Computed values

PBEsol predicts that a neutral interstitial F atom in Cs₅Br₃I₂ [C2/m, no. 12] (30-atom supercell, elemental reference states) has an energy of formation of -0.97 eV.
PBEsol gives RuCu₅ [C2/m, no. 12] an average volume per atom of 11.8 A^3/atom.
rev-vdW-DF2 predicts that a neutral Hg vacancy (site 2 of 2) in Hg3ZnSe4 [I-42m] (32-atom cell, from the pure elements) (remark: doubtful: it includes the strain energy of another functional's geometry) has an energy of formation of 1.64 eV.
LDA predicts that a nanosheet of Hf₃Zr₂S₂Se₈ [Cm, no. 8] (1-layer-thick film) (remark: doubtful: it includes the strain energy of another functional's geometry) has an E_form of -1.39 eV atom⁻¹.
HISS gives the (101) face of silver tetrabromomercurate(II) (Ag₂HgBr₄) [I4̄2m, no. 121] (5.4-Å-thick slab) an electron affinity χ of 3.87 eV.
HSEsol gives Y₃Sc₂InN₆(010) surface [Cmmm, no. 65] (7.1-Å-thick slab) a VBM depth below vacuum of 3.95 eV.
HSE06 predicts that substitutional Pd on the Cu site (site 1 of 3) in AuCu₆Sn₅ [P6̄m2, no. 187] (1 of 18 replaced) (remark: doubtful) has a substitution energy of -1.33 eV.
PET-OMat-S (machine-learned potential) predicts that Cu₃AuAg₂Zn₈ [Pm, no. 6] has an average volume per atom of 15.5 A^3/atom.
HSE06 gives substitutional Cl on the S site (site 1 of 5) in CdZn₅S₅Se [Cm, no. 8] (1 of 15 replaced) a calculated maximum bandgap in the neighbourhood of the Fermi energy of 1.956 eV and a calculated energy gap between occupied and unoccupied states of 0.000 eV.
r2SCAN predicts that PbSe2 [I4/mcm] has a lattice parameter a of 6.479 angstrom and a unit-cell parameter c of 7.798 angstrom. Measurements on PbSe2 (I4/mcm) find a = 6.427, c = 7.703 Å (powder X-ray diffraction).
HISS gives the (100) surface of Ba2UCuO6 [I4/m] (5.7 Å film) a total magnetic moment per atom of 0.10 μB/atom.
TM gives Sc₂GeSe [P4/mmm, no. 123] a mean density of states in a window of roughly ±0.4 eV centred on EF of 0.275 states/eV per atom.
r2SCAN predicts that substitutional Re on the Zn site in ilmenite-type zinc metagermanate [R3̄, no. 148] (1 of 8 replaced) has a lattice parameter a of 4.972 angstrom, a unit-cell parameter c of 14.01 angstrom, a mean dopant-site bond length (CN = 3) of 2.117 angstrom and a volume change per atom of 1.378 %.
MACE-MPA-0 (machine-learned potential) gives Fe₅PtPd₂Ni₂ [P4mm, no. 99] a bulk modulus of 177 GPa.
PBEsol predicts that a neutral Sb vacancy (site 2 of 2) in Al₅P₂Sb₃ [Imm2, no. 44] (30 atoms/cell) has a calculated energy gap between occupied and unoccupied states of 0.000 eV.
r²SCAN+rVV10 gives substitutional Fe on the vanadium site in VMoRu [P4/nmm, no. 129] (1 of 8 replaced) a substitution energy of 1.13 eV.
GAM gives Fe₇Co [R3̄m, no. 166] a mean density of states in a window of roughly ±0.4 eV centred on EF of 0.713 states/eV per atom, a spin polarization P close to the Fermi level of -62.72 % and a largest local magnetic moment (spin contribution) of 2.770 μ_B.
DD-r²SCANH gives Fr₂ZnSe₂ [Ibam, no. 72] a calculated maximum bandgap in the neighbourhood of the Fermi energy of 3.481 eV and a calculated energy gap between occupied and unoccupied states of 3.481 eV.
HSE06 gives the (010) surface of Sc2RuGeSi [C2/m] (4.0 Å film) (remark: doubtful: it includes the strain energy of another functional's geometry) a γ_surf of 2.05 J/m².
HSE06 predicts that substitutional P on the N site in TiTaN [P3m1, no. 156] (1 of 9 replaced) has a substitution energy of 3.29 eV.
MS1 predicts that a neutral Hg vacancy (site 1 of 2) in CdHg3Te4 [I-42m] (32-atom cell, from the pure elements) (remark: doubtful: it includes the strain energy of another functional's geometry) has an energy of formation of 1.80 eV.
PBEsol gives Sc₄Au₃Ge [R3̄m, no. 166] an average volume per atom of 18.8 A^3/atom.
r2SCAN gives CaMg₂Zn₉(100) surface [C2/m, no. 12] (8.5-Å-thick slab) a γ_surf of 1.02 J/m².
rMGGAC gives substitutional Ni on the Zn site (site 2 of 2) in MgZn₃O₄ [C2/m, no. 12] (16.7% Ni substitution) a net spin magnetization integrated over the cell of 2 μ_B and a largest local magnetic moment (spin contribution) of 1.734 μ_B.
r2SCAN predicts that TlGaO₂ [Ima2, no. 46] has an E_form of -1.57 eV atom⁻¹.
PBEsol gives a neutral He interstitial in NaLuRuH6 [F-43m] (36-atom cell, from the pure elements) an energy of formation of 1.24 eV.
r²SCAN+rVV10 predicts that the (10-10) surface of Mn3Cu4Ge2 [P-62m] (12.0 Å film) has a vacuum work function of 4.42 eV.
WC gives BaSnRhGe₂ [Fmm2, no. 42] a mean density of states in a window of roughly ±0.4 eV centred on EF of 0.418 states/eV per atom.
HSE06 predicts that TaMo(110) surface [I4/mmm, no. 139] (14.4-Å-thick slab) (remark: doubtful: it includes the strain energy of another functional's geometry) has a γ_surf of 3.54 J/m².
PBEsol gives L12 Fe₃Ge(311) surface (5.4-Å-thick slab) a vacuum work function of 4.41 eV.
PBEsol gives CrRu₃(001) surface [Pmmn, no. 59] (9.2-Å-thick slab) a mean density of states in a window of roughly ±0.2 eV centred on EF of 0.997 states/eV per atom.
PBEsol gives La₃Au₂Ag₃ [P6̄2m, no. 189] a mean density of states in a window of roughly ±0.2 eV centred on EF of 0.770 states/eV per atom, a G_Hill of 24.28 GPa, a VRH-averaged elastic modulus E of 65.60 GPa, an elastic constant C11 of 102.8 GPa, an elastic constant C12 of 51.81 GPa and an elastic constant C13 of 63.20 GPa.